DFT results

Crystal & Symmetry & Case & Functional & Result & experiment \\
\hline
tetragonal silver thiogallate & - & (110) facet, 6.1 Å thick film & GGA-PBE & surface energy 0.35 J/m² & - \\
bismuth oxytelluride (Bi2O2Te) & I4/mmm, tetragonal & (101) facet, 3.8 Å thick film & GGA-PBEsol & theoretical band gap 0.95 eV & - \\
Li2Bi2Se3S & Imm2, orthorhombic & (100) facet, 14.0 Å thick film & DFT-LDA & mean distance to the nearest neighbour 2.685 Å; distance between the film's outermost nuclei 11.33 Å; shortest distance between two atoms 2.604 Å & - \\
KNa2Cl3 & Immm, orthorhombic & (010) facet, 11.8 Å thick film & WC & electron affinity 0.97 eV & - \\
Fe9Co7 & Pm-3m & Pt substituting for Fe (next to 8 Fe), 1 in 18 & DFT-LDA & density of states within about 0.4 eV of the Fermi level 0.949 states/eV per atom; spin polarisation near the Fermi level -52.12 %; net spin moment of the cell 68.5 μB; largest spin moment on one atom 2.579 μB & - \\
Zr2CN & R-3m, rhombohedral & - & GGA-PBE & density of states within about 0.4 eV of the Fermi level 0.254 states/eV per atom & - \\
cubic strontium chloride & - & Cl-site Br, 1 of 16 replaced & r2SCAN meta-GGA & substitution energy 0.54 eV & - \\
monoclinic aluminum niobate & - & (001) facet, 6.2 Å thick film & SevenNet-l3i5 (machine-learned potential) & surface energy 0.66 J/m² & - \\
tantala (Ta2O5) & Cmmm, orthorhombic & - & GGA-PBE & theoretical band gap 2.16 eV & Ta2O5 (phase not stated): band gap = 4.0 eV (n-type) \\
Mo2SSeTe2 & P3m1, trigonal & Te-site P (site 1 of 2), 1 of 8 replaced & PBE+D3(BJ) & lattice constant a 3.341 Å; lattice constant c 12.78 Å; mean distance from the doped site to its 3 nearest neighbours 2.451 Å; change in volume per atom -2.114 % & - \\
VTaO4 & Cmmm, orthorhombic & (100) facet, 9.8 Å thick film & GGA-PBEsol & density of states within about 0.2 eV of the Fermi level 0.409 states/eV per atom; spin polarisation near the Fermi level 54.51 % & - \\
zinc-blende aluminum nitride & - & (110) facet, 15.5 Å thick film & GGA-PBEsol & theoretical smallest direct gap 2.838 eV & AlN (F-43m): smallest direct gap = 5.93 eV (film, spectroscopic ellipsometry) \\